Calculated properties

Task: estimate the DFT (LDA) result for ordered W0.5Mo0.5SSe [Pm] (+1.5% uniaxial strain along [100]).
Answer: theoretical VBM–CBM gap 0.7 eV
Experiment gives W0.5Mo0.5SSe (alloy, P63/mmc) an optical gap of 1.74 eV (nanostructure, UV-Vis absorbance).

Task: estimate the DFT-PBE result for CoGe6Ni2 [I4/mmm] (-1% biaxial strain in the (001) plane).
Answer: (001) out-of-plane strain 1.233 %

Task: estimate the DFT (LDA) result for HfMo3S8 [P-6m2].
Answer: theoretical VBM–CBM gap 0.0 eV

Q: What does DFT-PBEsol give for Ge3Si3N8 [Imm2] (-0.75% biaxial strain in the (001) plane)?
A: The average volume per atom is 9 A^3/atom.